Calculated properties

| Compound | Symmetry | Case | Method | Remark | Result | observed |
|---|---|---|---|---|---|---|
| sodium ferrite | R-3m | +1.6% uniaxial strain along [0001] | LDA | - | near-Fermi-level density of states (DOS, window half-width ≈ 0.2 eV) 0.889 states/eV per atom; average Fermi velocity 0.490 10⁵ m/s; spin polarization around the Fermi energy -100 %; max. atomic spin moment m_s 0.854 Bohr magnetons; total energy per atom referenced to zero strain 1.566 meV/atom; stress along the uniaxial loading direction (positive for tension) 3.256 GPa | unstrained NaFeO2 (β, Pna21): ordered moment = 4.2 μB (for Fe, 290 K) |
| TaNi3Cu3Ga | Pmmm | at 12 GPa | MACE-MPA-0 (machine-learned potential) | - | mean atomic volume 11.7 A^3/atom | - |
| ordered W0.75Mo0.25S2 | P-6m2 | +0.5% uniaxial strain along [1-100] | GFN1-xTB (tight binding) | without LO-TO splitting | highest optical phonon frequency at Γ 449 cm⁻¹ | - |
| cubic double perovskite barium yttrium niobate | - | +1.5% uniaxial strain along [111] | PET-OMat-S+D3(BJ) (machine-learned potential) | - | total energy per atom referenced to zero strain 1.859 meV/atom; stress along the uniaxial loading direction (positive for tension) 2.551 GPa | - |
| ZrCo6Ge6 | P6/mmm | - | r²SCAN | - | mean atomic volume 12.9 A^3/atom | volume = 13.32 Å³/atom (diffraction) |
| NbMoN2 | P-3m1 | at 5 GPa | LDA | - | mean atomic volume 9.9 A^3/atom | - |
| CdNiCl4 | I-4 | - | GGA-PBE | - | enthalpy of formation -0.78 eV per atom | - |
| YLuO3 | R3c | +1.5% uniaxial strain along [11-20] | GGA-PBEsol | - | CBM effective mass 0.44 m0 | - |
| AuAg3In2 | P-6m2 | at 4 GPa | GGA-PBEsol | - | mean atomic volume 17.9 A^3/atom | - |
| ordered In0.5Al0.5Sb | R3m | -3% uniaxial strain along [0001] | GGA-PBEsol | - | CBM effective mass 0.03 m0 | - |
| ordered CoGe0.25Si0.75 | R3 | +1.5% biaxial strain in the (0001) plane, other dimensions held | r²SCAN | - | total energy per atom referenced to zero strain 7.698 meV/atom; avg. in-plane stress (+ = tension) 7.333 GPa | - |
| CsRbBi2F8 | P2/m | - | GGA-PBEsol | doubtful | directionally averaged hole effective mass (harmonic mean) 2.025 m0 | - |